First-principles data

Q: What does r2SCAN+rVV10 give for CdCl2-type cobaltous chloride (R-3m)?
A: The maximum local spin moment is 2.624 μ_B.
Experiment gives it an ordered moment of 3.1 μB (rhombohedral, for Co, neutron diffraction).

Q: What does HSE06 give for an atomically thin sheet of vanadium tin sulfide VSnS4 (C2/m) (N = 2 layers)?
A: The maximum local spin moment is 1.163 μ_B.

Q: What does LDA+U give for strontium manganese trioxide (P6_3/mmc) (remark: not the ground state)?
A: The maximum local spin moment is 2.935 μ_B.
When SrMnO3 (Pm-3m) is measured, the ordered moment is 2.6 μB (for Mn, 77 K, neutron diffraction).

Task: estimate the optB88-vdW result for Cd3CoSe3S (Amm2).
Answer: maximum local spin moment 2.444 μ_B

Task: estimate the PBEsol result for Mn2CoZnF8 (P2/m).
Answer: maximum local spin moment 4.489 μ_B

Q: What does r2SCANh give for Bi substituting for Cd in PbCdSSe (P3m1) (1 in 9)?
A: The maximum local spin moment is 0.203 μ_B.

Q: What does PBE give for the (0001) surface of Li2MnO2 (P-3m1) (5.2 Å film)?
A: The maximum local spin moment is 4.362 μ_B.

Task: estimate the HSE06 result for WVS2Se2 (P3m1).
Answer: maximum local spin moment 1.036 μ_B